Formula  Symmetry  System  Theory  Remark  Result  experiment
spinel cadmium chromite  Fd-3m, cubic  on the r2SCAN+U structure  r2SCAN+U with independent particles and r2SCAN+U's gap, at long wavelengths  -  refractive index (RI) 2.24; n_max − n_min 0.000  -
MoB-type tungsten monoboride  -  -  BEEF-vdW  -  G_iso 204 GPa; orientation-averaged Young's modulus 511 GPa; polycrystalline Poisson's ratio ν 0.252; elastic tensor component C11 558 GPa; elastic tensor component C12 236 GPa; elastic tensor component C13 232 GPa  WB (β, orthorhombic Bf CrB-type, Cmcm): Young's modulus = 608 GPa
B2 zirconium cobalt  Pm-3m, cubic  -  PBE  -  unit-cell parameter a 3.195 Å  a = 3.196 Å (X-ray diffraction)
FeB-type MnB  Pnma  -  B3LYP  -  Mn spin magnetic moment m_s 2.52 μB  -
YGG (yttrium gallium garnet)  -  on the r2SCAN structure  HSE06 with spin-orbit coupling  -  calculated band gap 5.34 eV  optical gap = 5.5 eV (295 K, absorption onset)
GdB6  Pm-3m  -  B3LYP  in its own antiferromagnetic order  magnetization M 0.00 Bohr magnetons per atom  -
fcc nickel  -  -  r2SCAN+D3  -  V/N 10.4 A^3/atom  volume = 10.94 Å³/atom (diffraction)
hexagonal close-packed technetium  -  -  PBE  -  unit-cell parameter a 2.752 Å; lattice parameter c 4.402 Å  a = 2.74, c = 4.4 Å (cph)
antifluorite rubidium monoxide  Fm-3m, cubic  -  r²SCAN  -  V/N 25.6 A^3/atom  volume = 25.52 Å³/atom (diffraction)
orthorhombic palladium disulfide  -  -  LAK  -  unit-cell parameter a 5.569 Å; cell length b 5.651 Å; lattice parameter c 8.136 Å  a = 5.46, b = 5.541, c = 7.531 Å (powder, on the paper's own axes)
AgI3O9Pd  P-1, triclinic  -  PBEsol  it relaxed far from the starting structure  formation energy per atom -0.33 eV/atom  -
SrFe2As2  I4/mmm  -  PBE0  -  formation energy per atom -0.70 eV/atom  -